Computed values

| Crystal | Symmetry | Case | Method | Remark | Result | lab value |
|---|---|---|---|---|---|---|
| HgSe | R-3 | - | r2SCAN with spin-orbit coupling | - | band gap with spin-orbit coupling in r2SCAN 1.70 eV | HgSe (F-43m): band gap 0.0 eV (zero-gap material) |
| MnFeO4 | Cmcm | - | r2SCAN+U | - | formation energy -1.4 eV per atom | - |
| Sr2NiRhO6 | I4/m | - | r2SCAN+U | - | volume 12 Å³ per atom | - |
| Tl2PtI6 | P4/mnc | - | HSE06 hybrid DFT | - | theoretical least direct gap 1.41 eV | - |
| LiY2NbO6 | P21/c | - | r2SCAN meta-GGA | - | density 5.25 g/cm³; energy above competing phases 35 meV/atom; cohesive energy 6.67 eV/atom | - |
| rock-salt CrS | - | - | r2SCAN meta-GGA | - | volume 16 Å³ per atom | CrS (P63/mmc): volume 14.81 Å³/atom (diffraction) |
| KLi3PbO4 | P-1 | - | DFT (PBE) | - | volume 13 Å³ per atom | volume 12.34 Å³/atom (diffraction) |
| Ti3Ta2Al12Si3 | I4/mmm | - | DFT (PBE) | - | volume 15 Å³ per atom | - |
| NaPbIF2 | P21/m | - | HSE06+D3 | - | theoretical band gap 4.2 eV | - |
| Pt2Ge3Ir2S5 | P1 | - | r2SCAN meta-GGA | - | net magnetic moment 0.0 μB per atom | - |
| Li5MnN2 | P6/mmm | - | r2SCAN meta-GGA | - | theoretical band gap 0.0 eV | - |
| YZnInO4 | R3m | - | HSE06 hybrid DFT | - | formation energy -2.3 eV per atom | - |
| HfMnRh2 | Fm-3m | no spin | r2SCAN meta-GGA | - | density 12.26 g/cm³; cohesive energy 5.15 eV/atom; states at Fermi level 2.987 per eV per atom | - |
| Ni3Fe2TiO8 | P4332 | - | r2SCAN+U | - | volume 10 Å³ per atom | - |
| WBeB | Pnma | - | DFT (PBE) | - | net magnetic moment 0.0 μB per atom | - |
| Ti8NbN | Cmcm | - | r2SCAN meta-GGA | - | volume 16 Å³ per atom | - |
| Cs2CuNbSe4 | Fddd | - | r2SCAN+rVV10 | - | shear modulus 7 GPa; Young's modulus 18 GPa | - |
| K2Co5O9 | C2/m | - | r2SCAN+U | - | theoretical least direct gap 1.16 eV | - |
| Ba3Hf2O7 | I4/mmm | - | DD-RSH-CAM with spin-orbit coupling | - | theoretical band gap 6.4 eV | - |
| Pd2VGa | I4/mmm | - | DFT (PBE) | - | largest atomic moment 1.84 μB; magnetisation 0.00 T; size of the spin polarisation at Fermi level 0.0 %; lead of parallel spins over the best other order -27 meV per magnetic atom | - |
| CoCrO4 | Cmcm | start: r²SCAN | DFT (r2SCAN) | - | band gap of the r2SCAN run from which G0W0 starts 0.90 eV | - |
| LaCBr | C2/m | - | r2SCAN+rVV10 | - | exfoliation energy 12.8 meV/Å² | - |
| CdAlBTe4 | I-4 | - | HSEsol | - | theoretical least direct gap 2.02 eV; density 5.67 g/cm³; energy above competing phases 108 meV/atom | - |
| Si2H3O(OH)Cl2 | P1 | - | r2SCAN+rVV10 | - | formation energy -1.2 eV per atom | - |
| TiNiCuIn | F-43m | - | r2SCAN meta-GGA | - | formation energy -0.3 eV per atom | - |
| Li2HfS3 | C2/m | - | r2SCAN+rVV10 | - | net magnetic moment 0.0 μB per atom | - |
| TaSe2Cl2 | P-1 | - | HSE06 hybrid DFT | - | theoretical band gap 1.6 eV | - |
| KLaGeS4 | P21 | - | r2SCAN+rVV10 | - | volume 26 Å³ per atom | - |
| SrCrP2O7 | P21/c | - | r2SCAN+U | the magnetic order is undecided | largest atomic moment 3.08 μB; magnetisation 0.00 T; lead of parallel spins over the best other order 0.0 meV per magnetic atom | - |
| Cs3PbO3I | P63/m | - | HSE06 hybrid DFT | - | theoretical least direct gap 3.26 eV | - |
| Bi2ThO4F2 | I4/mmm | - | r2SCAN meta-GGA | - | formation energy -2.6 eV per atom | - |
| zinc-blende AlP | F-43m | - | HSE06 hybrid DFT | - | formation energy -0.7 eV per atom | formation enthalpy -167 kJ/mol (zinc blende, 298 K) |